First-principles data

Calculations on Cs2Cu2TiSe4 [P42/mcm] with DFT-HSE06 yield a calculated direct gap Eg^dir of 2.68 eV and a calculated Eg (with SOC) of 2.22 eV.

Calculations on rhombohedral GdSbI6 [R3] with DFT-HSE06 yield a calculated direct gap Eg^dir of 3.28 eV.

With DFT-HSE06, we obtain for monoclinic Ba2V3O9 [P2_1] a calculated direct gap Eg^dir of 3.32 eV, a ρ of 4.49 g/cm³ and an energy relative to competing phases of -2 meV/atom.

With DFT-HSE06, we obtain for Hg2ZnTe3 [Cc] a calculated direct gap Eg^dir of 0.59 eV and a calculated Eg (with SOC) of 0.29 eV.

Calculations on cubic Na6CoF8 [Fm-3m] with DFT-HSE06 yield a calculated direct gap Eg^dir of 5.17 eV, a ρ of 2.92 g/cm³ and an energy relative to competing phases of -1 meV/atom.

Calculations on rhombohedral Mg2ScSbO6 [R3] with DFT-HSE06 yield a calculated direct gap Eg^dir of 5.82 eV.

Calculations on orthorhombic SrCaSn [Pnma] with DFT-HSE06 yield a calculated direct gap Eg^dir of 0.67 eV, a ρ of 3.87 g/cm³ and an energy relative to competing phases of -35 meV/atom.

With DFT-HSE06, we obtain for barytocalcite barium calcium carbonate a calculated direct gap Eg^dir of 6.76 eV and a calculated Eg (with SOC) of 6.72 eV.

Calculations on monoclinic SrAuO2 [C2/m] with DFT-HSE06 yield a calculated direct gap Eg^dir of 2.92 eV and a calculated Eg (with SOC) of 2.79 eV.

Calculations on AgCuHgGeTe4 [I-4] with DFT-HSE06 yield a calculated direct gap Eg^dir of 0.48 eV and a calculated Eg (with SOC) of 0.24 eV.

Calculations on MgZn4Te5 [P3m1] with DFT-HSE06 yield a calculated direct gap Eg^dir of 2.17 eV, a calculated Eg (with SOC) of 1.86 eV, a ρ of 5.12 g/cm³ and an energy relative to competing phases of 14 meV/atom.

Measurements on Cd0.2Zn0.8Se (alloy, zincblende, F-43m) find a band gap of 2.37 eV (film, 300 K, spectroscopic ellipsometry). Calculations on tetragonal ordered Cd0.2Zn0.8Se [I-4m2] with DFT-HSE06 yield a calculated direct gap Eg^dir of 2.17 eV and a calculated Eg (with SOC) of 2.03 eV.

Calculations on orthorhombic HfZr2N4 [Pnma] with DFT-HSE06 yield a calculated direct gap Eg^dir of 0.64 eV and a calculated Eg (with SOC) of 0.64 eV.

With DFT-HSE06, we obtain for rhombohedral ordered Hg0.5Zn0.5S [R3m] a calculated direct gap Eg^dir of 1.42 eV.

With DFT-HSE06, we obtain for tetragonal ZnBe3Se4 [I-42m] a calculated direct gap Eg^dir of 3.53 eV and a calculated Eg (with SOC) of 3.38 eV.

With DFT-HSE06, we obtain for beta-dirubidium carbonate [Pnma] a calculated direct gap Eg^dir of 5.05 eV.